{"formula": "α-CdUO₄", "xc": "optB88-vdW", "mean atomic volume [Å³ per atom]": 13, "experiment": "CdUO4 (Cmmm): volume 14.09 Å³/atom (diffraction)"}
{"formula": "PdIr₄Nb₅", "sg": "P4/mmm", "xc": "MACE-MPA-0 (machine-learned potential)", "ΔHf [eV per atom]": -0.5}
{"formula": "LiMgSc8Cd2Zn4", "sg": "P2/m", "xc": "r²SCAN", "theoretical density [g cm⁻³]": 4.514, "average nearest-neighbor distance [Å]": 2.913, "unit-cell parameter a [Å]": 8.405, "lattice constant b [Å]": 4.832, "unit-cell parameter c [Å]": 8.443, "lattice angle β of the conventional cell [degrees]": 109.8}
{"formula": "InGaTeS5", "sg": "P1", "xc": "DSH", "calculated smallest direct gap [eV]": 3.127}
{"formula": "ZnSr₂H₆", "sg": "P3̄m1", "xc": "mBEEF", "ΔHf [eV per atom]": -0.4}
{"formula": "Ni₂Ge", "sg": "P6₃/mmc", "case": "under uniaxial strain of -0.8% in the [112̄0] direction", "xc": "v2-sregTM", "density of electronic states g(E) within roughly 0.2 eV on either side of the Fermi level [states/eV per atom]": 0.604}
{"formula": "Cu₅Nb₃Ti₂", "sg": "P4/mmm", "xc": "r²SCAN", "theoretical density [g cm⁻³]": 7.931, "average nearest-neighbor distance [Å]": 2.708, "unit-cell parameter a [Å]": 2.746, "unit-cell parameter c [Å]": 19.21, "average nearest-neighbor distance at the 14-coordinate Cu site [Å]": 2.890}
{"formula": "Ru₂SrBaO₆", "sg": "Imm2", "xc": "r²SCAN", "distance from Sr to its farthest first-shell neighbor [Å]": 3.097}